Simulation summary

Q: What does HSE06 give for lutetium aluminum garnet (Ia-3d, no. 230)?
A: The calculated direct band gap is 6.64 eV, the crystal density is 6.70 g/cm³ and the signed distance to the hull of all other phases (positive above) is -27 meV atom⁻¹.
As measured, it has an optical gap of 7.28 eV (8 K, host exciton peak) and a density of 6.73 g/cm³ (garnet, single crystal).

Q: What does HSEsol give for vacancy-ordered double perovskite cesium hexabromotitanate?
A: The calculated direct band gap is 2.78 eV, the crystal density is 4.35 g/cm³ and the signed distance to the hull of all other phases (positive above) is -81 meV atom⁻¹.

Task: estimate the r2SCAN result for perovskite yttrium scandate.
Answer: calculated direct band gap 5.06 eV

Q: What does HSE06 give for K3SrTlSn3 (Cc, no. 9)?
A: The calculated direct band gap is 0.79 eV.

Task: estimate the HSE06 result for zinc phosphorus trisulfide (C2/m, no. 12).
Answer: calculated direct band gap 3.66 eV, crystal density 2.85 g/cm³ and signed distance to the hull of all other phases (positive above) 15 meV atom⁻¹
Measurements on it find a density of 3.207 g/cm³ (monoclinic, calculated from lattice parameters, X-ray).

Q: What does HSE06 give for PbAuF8 (P-1, no. 2)?
A: The calculated direct band gap is 2.40 eV, the crystal density is 5.56 g/cm³ and the signed distance to the hull of all other phases (positive above) is 61 meV atom⁻¹.

Q: What does HSE06 give for RbLuTa2O7 (I-4m2, no. 119)?
A: The calculated direct band gap is 4.37 eV, the crystal density is 8.10 g/cm³ and the signed distance to the hull of all other phases (positive above) is 75 meV atom⁻¹.

Task: estimate the HSE06 result for Pd2TeO6 (P312, no. 149).
Answer: calculated direct band gap 2.46 eV and crystal density 6.86 g/cm³

Task: estimate the HSE06+D3 result for Cu3I2Cl (Cmc21).
Answer: calculated direct band gap 2.70 eV, crystal density 5.57 g/cm³ and signed distance to the hull of all other phases (positive above) 14 meV atom⁻¹

Task: estimate the PBE0 result for B2SO6 (Fdd2).
Answer: calculated direct band gap 9.68 eV and crystal density 2.76 g/cm³

Q: What does HSE06 give for Na2SiN2 (I-42d, no. 122)?
A: The calculated direct band gap is 3.62 eV, the crystal density is 3.00 g/cm³ and the signed distance to the hull of all other phases (positive above) is 106 meV atom⁻¹.

Q: What does r²SCAN+U give for GaAl2CrO6 (Cm, no. 8)?
A: The calculated direct band gap is 3.71 eV.

Task: estimate the r²SCAN+U result for LiMnF3 (R3c, no. 161).
Answer: calculated direct band gap 4.55 eV

Q: What does r2SCAN give for MgFeSiO4 (Imma, no. 74)?
A: The calculated direct band gap is 0.88 eV.

Q: What does r²SCAN0 give for calcite-type gallium borate?
A: The calculated direct band gap is 7.82 eV, the crystal density is 5.09 g/cm³ and the signed distance to the hull of all other phases (positive above) is -33 meV atom⁻¹.

Q: What does HSE06 give for Rb3(OH)3·2H2O (Cm, no. 8)?
A: The calculated direct band gap is 4.94 eV.

Q: What does HSE06 give for Y2ZrO5 (C2/c)?
A: The calculated direct band gap is 4.87 eV.

Task: estimate the r²SCAN+U result for MnAs2O5 (P1, no. 1).
Answer: calculated direct band gap 3.07 eV

Task: estimate the r2SCAN result for double perovskite Cs2NaFeCl6 (Fm-3m).
Answer: calculated direct band gap 1.68 eV
In the lab, it shows an optical gap of 2.1 eV (roughly, at room temperature, by optical absorption and photoluminescence, on a single crystal).

Q: What does PBE give for KTiF5 (P63/mmc, no. 194)?
A: The calculated direct band gap is 5.16 eV.

Q: What does HSE06 give for HgIBr (Cmc21)?
A: The calculated direct band gap is 3.12 eV.
Experiment gives HgIBr (alloy, Cmc21) a band gap of 2.7 eV (approximate absorption edge from UV-vis diffuse reflectance).

Task: estimate the r²SCAN+rVV10 result for BaMnPF (P4/nmm).
Answer: calculated direct band gap 1.24 eV

Task: estimate the r²SCAN+U result for Ra2MnCl6 (P-3, no. 147).
Answer: calculated direct band gap 4.69 eV

Task: estimate the HSE06 result for CZGSe (P-42c, no. 112).
Answer: calculated direct band gap 0.57 eV
Experimentally, Cu2ZnGeSe4 (I-4) has a band gap of 1.38 eV (powder, diffuse reflectance).

Q: What does r²SCAN+rVV10 give for TlBa2NbO6 (R-3)?
A: The calculated direct band gap is 2.95 eV.

Q: What does HSE06 give for calcium peroxide (Pa-3, no. 205)?
A: The calculated direct band gap is 5.73 eV.

Task: estimate the r2SCAN result for Cu3FePdO8 (R3m, no. 160).
Answer: calculated direct band gap 0.79 eV

Q: What does HSE06 give for CsNbI6 (F-43m)?
A: The calculated direct band gap is 1.23 eV.

Q: What does HSE06 give for hexagonal europium trichloride?
A: The calculated direct band gap is 1.42 eV.

Task: estimate the HSE06 result for Lu3O4Cl (Cm, no. 8).
Answer: calculated direct band gap 5.34 eV

Task: estimate the r²SCANh result for CuZn2GaSe4 (P-42m, no. 111).
Answer: calculated direct band gap 1.41 eV, crystal density 5.42 g/cm³ and signed distance to the hull of all other phases (positive above) 10 meV atom⁻¹

Task: estimate the HSE06 result for CaPtO3 (R-3, no. 148).
Answer: calculated direct band gap 3.48 eV